Calculated properties

Compound  Symmetry  Case  Method  Remark  Static relative permittivity  measured
CdLiP  F-43m  cell parameters taken from LiZnP  PBEsol  -  13.0  -
ScSi₂TaO₈  I-4m2  +1.5% biaxial strain parallel to (110)  PBEsol  -  14.2  -
NaBiZr2O6  R3  +2% biaxial strain in the (10-10) plane, other dimensions held  PBEsol  -  38.1  -
4H-SiC  -  (0001) plane strained biaxially by -2.4%, remaining dimensions unchanged  PBEsol  -  10.4  unstrained SiC (4H, P63mc): static permittivity 9.66 (300 K)
ordered Sn₀.₅Si₀.₅O₂  I4₁md  -  LDA  -  23.1  -
Zn₂CdMgS₄  P3m1  ε_[0001] = +3%, uniaxial  PBEsol  -  8.9  -
Sn₂KCl₅  I4/mcm  under an applied pressure of 2 GPa  PBE  -  46.4  -
AlGaMgO4  R3m  -  PBEsol  -  12.8  -
La₂CaS₄  I-42d  -  PBEsol  -  19.9  -
ScInGaN3  Imm2  +2.4% biaxial strain in the (001) plane, other dimensions held  PBEsol  doubtful  13.4  -
PdK₂Br₄  P4/mmm  -  PBEsol  doubtful  5.7  -
NaAgCl2  R-3m  -  PBE  -  10.5  -
half-Heusler ZnLiP  -  -2% biaxial strain parallel to (001)  PBE  -  15.3  unstrained ZnLiP (zincblende, F-43m): static permittivity 9.6
Zn₃S₂Se  Imm2  -  PBEsol  -  9.5  -
PdLi₂O₂  Immm  (100) plane strained biaxially by +3%, remaining dimensions unchanged  PBE  -  12.9  -
HfSiO₄  Cmmm  -  PBEsol  -  21.8  HfSiO4 (I41/amd): static permittivity 9.71 (powder, LCR meter at 1 MHz)